First-principles data

compound	symmetry	system	functional	remark	result	observed
cubic Rh7Zn	Fm-3m	-	DFT (PBEsol)	-	Hill shear modulus 139.8 GPa; isotropic Young's modulus in the Voigt–Reuss–Hill (VRH) scheme 357.7 GPa; C11 397.8 GPa; C12 206.4 GPa; C44 180.2 GPa; Hill-averaged Poisson ratio 0.279	-
Ag3TlGa2Se6	I-4	-	PET-MAD-S 1.6 (machine-learned potential)	-	lowest ω_opt(Γ) (< 0 if imaginary) 25.95 1/cm	-
C6H2F2N2O	P212121	-	rVV10	without LO-TO splitting	highest optical phonon frequency at Γ 3140 1/cm	-
Fe2S3	R-3	-	DFT-LDA	-	net spin moment 0.1 Bohr magnetons per atom	-
TaMo2Si2C5	P3m1	-	r2SCAN meta-GGA	-	density of states N(E) averaged over approximately EF ± 0.2 eV 0.537 states/eV per atom	-
orthorhombic Ag3PS4	Pmn2_1	-2.4% uniaxial deformation along [010]	r2SCAN meta-GGA	-	longest S–X distance (X = first-shell neighbor) 2.065 Å; strain averaged over the two transverse directions 1.446 %	-
CaCdMo2O8	I-4	-	DFT (PBEsol)	-	compression modulus 92 GPa	-
trigonal Br7Nb3Te	P3m1	using the Nb3TeI7 cell parameters	RS-DDH	-	calculated lowest direct band-gap energy E_dir 1.727 eV	-
trigonal AgCrI6Rb2	P-3m1	ferromagnetic order	HSE06 hybrid DFT	-	net spin moment 0.3 Bohr magnetons per atom	-
triclinic CuMnO2	P-1	-1% uniaxial deformation along [100]	SevenNet-0 (machine-learned potential)	-	volume per atom 12 Å3/atom	unstrained CuMnO2 (C2/m): volume = 11.38 Å³/atom (diffraction)
triclinic C14H12F12I2N2	P-1	pressure: 6 GPa	optB88-vdW	doubtful	hole conductivity effective mass (directional harmonic mean) 3.091 m0	-
orthorhombic ordered Sn0.25Ge0.75S0.25Te0.25Se0.5	Amm2	-	DFT (PBEsol)	-	volume per atom 23 Å3/atom	-
S7SeW3Zr	-	sheet	HSE06 hybrid DFT	-	calculated VBM–CBM gap 0.0 eV	-
orthorhombic AgCoCuSn	Pmmm	-	SG4	-	lowest ω_opt(Γ) (< 0 if imaginary) 83.43 1/cm	-
Cd2EuSb2	P-3m1	-	DFT (PBEsol)	-	density of states N(E) averaged over approximately EF ± 0.2 eV 0.650 states/eV per atom; spin polarization P close to the Fermi level 92.25 %; largest on-site spin moment 6.609 μ_B	-
rhombohedral Al3CrNi2O8	R-3m	-	DFT (PBEsol)	-	net spin moment 0.5 Bohr magnetons per atom	-
monoclinic C8H4N2	P2_1/c	pressure: 4.5 GPa	rVV10	-	electron effective mass m* 1.13 m0	-
hexagonal C2MgSiTi4	P-6m2	-	HSE06 hybrid DFT	-	calculated VBM–CBM gap 0.0 eV	-
tetragonal AgCo5Cu	I4mm	-	SevenNet-0 (machine-learned potential)	-	Hill shear modulus 55.47 GPa; isotropic Young's modulus in the Voigt–Reuss–Hill (VRH) scheme 150.8 GPa; C11 296.1 GPa; C12 109.6 GPa; C13 149.9 GPa; C33 210.0 GPa	-
triclinic C3H6N10O3	P1	pressure: 8 GPa	r2SCAN+rVV10	doubtful	electron effective mass m* 4.39 m0	-
Ba2MgSeO6	Fm-3m	-	r2SCAN meta-GGA	-	formation energy from the elements -2.3 eV/atom	-
trigonal CaO6PPd	P312	-	BLYP	-	formation energy from the elements -1.7 eV/atom	-
trigonal CrCs2H6Li	P-3m1	(0001)-layered antiferromagnetic order	vdW-DF2	-	net spin moment 0.0 Bohr magnetons per atom	-
tetragonal C4CaO4	I4_1/amd	+1.6% uniaxial deformation along [100]	TM	-	electron effective mass m* 2.23 m0	-